Simulation summary

- CaCu5-type LaCu₅ (P6/mmm): linear response in PBEsol λ_e-ph 0.44
- Nb₂ReRu (Fm3̄m): linear response in PBEsol λ_e-ph 1.05
- ordered Li₂BeGe₀.₅Si₀.₅ (P6̄m2): linear response in PBEsol λ_e-ph 0.23
- LiGa₂Al (P4/mmm): linear response in PBEsol λ_e-ph 0.54
- ZrOsSb (F-43m): linear response in PBEsol λ_e-ph 0.76
- LaPdTl (P6̄2m): linear response in PBEsol λ_e-ph 0.64
- Ta₂Nb (Cmme): linear response in PBEsol λ_e-ph 1.06
- rock salt ZrP: linear response in PBEsol λ_e-ph 0.64
- L10 ZrHg (P4/mmm): linear response in PBEsol λ_e-ph 0.48
- antiperovskite Sc₃SnC: linear response in PBEsol λ_e-ph 0.17
- YIn₃Te₄ (Pm3̄m): linear response in PBEsol λ_e-ph 0.57
- Lu₂RuTl (P4/mmm): linear response in PBEsol λ_e-ph 0.28
- ScMoB₄ (Immm): linear response in r2SCAN λ_e-ph 0.46
- Rb₄RaSrAg₂ (R3m): linear response in PBEsol λ_e-ph 0.15
- TlSe (Fm-3m): linear response in PBEsol λ_e-ph 1.12
- ZrTiN2 (R-3m): linear response in r2SCAN λ_e-ph 0.82
- Zr₃AlH (Pm3̄m): linear response in PBEsol λ_e-ph 0.55
- LiRhBeGe (F-43m): linear response in PBEsol λ_e-ph 1.39
- LaCd₃ (Fm3̄m): linear response in r2SCAN λ_e-ph 0.44
- BaSn5 (P6/mmm): linear response in PBEsol λ_e-ph 0.82 [observed: electron–phonon coupling constant = 0.65 (single crystal, by McMillan's formula, McMillan equation with mu* = 0.10)]
- antiperovskite Sc₃InB (Pm3̄m): linear response in PBEsol λ_e-ph 0.69
- LiIrAl2 (Fm-3m): linear response in PBEsol λ_e-ph 0.44
- SrCoSn3 (I4mm): linear response in PBEsol λ_e-ph 0.31
- ScZr₂Sn (P4/mmm): linear response in PBEsol λ_e-ph 0.90
- CaZnSi₂ (Cmcm): linear response in PBEsol λ_e-ph 0.60
- CuTe (F4̄3m): linear response in PBEsol λ_e-ph 0.61
- Ti6C2O (P-31m): linear response in PBEsol λ_e-ph 0.64
- β′-AgZn: linear response in PBEsol λ_e-ph 0.37
- YRhP (P6₃/mmc): linear response in PBEsol λ_e-ph 0.91
- SrZn₂ (Imma): linear response in PBEsol λ_e-ph 0.47
- Mg₂IrH₂ (Cmmm): linear response in r2SCAN λ_e-ph 0.32
- Ti₂InC MAX phase: linear response in PBEsol λ_e-ph 0.13